Relaxed structures from a DFT study of diamond (Fd-3m) with Si on 0.781% of the C sites (1.4×10²¹ cm⁻³); periodic array of neutral dopants, at the undoped r2SCAN lattice

They can include metastable forms, forms that only their symmetry keeps from distorting, and reference structures, such as a clean host or a free molecule. Many lattices were held, and may come from another functional.

A doped cell (127 C and 1 Si atoms), relaxed in r2SCAN on the undoped crystal's lattice:
128
Lattice="0 7.1195 7.1195 7.1195 0 7.1195 7.1195 7.1195 0" pbc="T T T"
C 2.225 2.227 0.445
C 4.002 4.005 0.445
C 0.433 0.475 0.475
C 5.755 5.797 0.475
C 2.225 0.445 2.227
C 0.443 2.225 2.225
C 4.005 2.225 2.225
C 2.225 4.005 2.222
C 5.785 4.005 2.227
C 4.005 5.787 2.225
C 7.564 5.785 2.23
C 5.783 7.566 2.23
C 3.114 3.115 3.115
C 4.895 4.895 3.115
C 6.674 6.675 3.117
C 8.454 8.454 3.115
C 4.002 0.445 4.005
C 2.225 2.222 4.005
C 5.785 2.227 4.005
C 0.433 3.975 3.975
C 4.007 4.005 4.005
C 7.564 4.006 4.006
C 2.255 5.797 3.975
C 5.786 5.785 4.006
C 9.343 5.785 4.006
C 4.01 7.566 4.003
C 7.564 7.563 4.006
C 5.783 9.339 4.003
C 4.895 3.115 4.895
C 3.123 4.895 4.895
C 6.675 4.895 4.895
C 4.897 6.675 4.894
C 8.454 6.674 4.895
C 6.674 8.452 4.894
C 10.234 8.454 4.895
C 8.454 10.226 4.895
C 5.755 0.475 5.797
C 4.005 2.225 5.787
C 7.564 2.23 5.785
C 2.255 3.975 5.797
C 5.786 4.006 5.785
C 9.343 4.006 5.785
Si 0.445 5.785 5.785
C 4.009 5.785 5.785
C 7.564 5.785 5.785
C 11.119 5.785 5.785
C 2.255 7.594 5.772
C 5.786 7.563 5.785
C 9.343 7.563 5.785
C 4.005 9.344 5.782
C 7.564 9.34 5.785
C 5.755 11.094 5.772
C 6.674 3.117 6.675
C 4.897 4.894 6.675
C 8.454 4.895 6.674
C 3.123 6.674 6.674
C 6.675 6.674 6.674
C 10.232 6.675 6.675
C 4.895 8.454 6.674
C 8.455 8.452 6.675
C 11.998 8.471 6.672
C 6.675 10.226 6.674
C 10.251 10.218 6.672
C 8.556 11.913 6.776
C 5.783 2.23 7.566
C 4.01 4.003 7.566
C 7.564 4.006 7.563
C 2.255 5.772 7.594
C 5.786 5.785 7.563
C 9.343 5.785 7.563
C 4.007 7.564 7.564
C 7.564 7.563 7.563
C 11.119 7.566 7.566
C 5.785 9.342 7.564
C 9.346 9.339 7.566
C 7.577 11.094 7.594
C 8.454 3.115 8.454
C 6.674 4.894 8.452
C 10.234 4.895 8.454
C 4.895 6.674 8.454
C 8.455 6.675 8.452
C 11.998 6.672 8.471
C 3.114 8.454 8.454
C 6.675 8.454 8.454
C 10.233 8.454 8.454
C 13.797 8.471 8.471
C 4.895 10.235 8.454
C 8.452 10.218 8.471
C 12.015 10.235 8.454
C 6.675 12.014 8.462
C 10.251 12.017 8.471
C 8.454 13.794 8.462
C 5.783 4.003 9.339
C 4.005 5.782 9.344
C 7.564 5.785 9.34
C 5.785 7.564 9.342
C 9.346 7.566 9.339
C 7.567 9.344 9.344
C 11.124 9.344 9.344
C 9.346 11.122 9.35
C 8.454 4.895 10.226
C 6.675 6.674 10.226
C 10.251 6.672 10.218
C 4.895 8.454 10.235
C 8.452 8.471 10.218
C 12.015 8.454 10.235
C 6.675 10.235 10.235
C 10.233 10.235 10.235
C 13.797 10.218 10.218
C 8.455 12.014 10.237
C 11.998 12.017 10.218
C 10.234 13.794 10.235
C 5.755 5.772 11.094
C 7.577 7.594 11.094
C 9.346 9.35 11.122
C 11.119 11.122 11.122
C 8.556 6.776 11.913
C 13.692 11.913 11.913
C 6.675 8.462 12.014
C 10.251 8.471 12.017
C 8.455 10.237 12.014
C 11.998 10.218 12.017
C 10.232 12.014 12.014
C 12.006 13.794 12.014
C 8.454 8.462 13.794
C 10.234 10.235 13.794
C 12.006 12.014 13.794
C 13.692 13.896 13.896
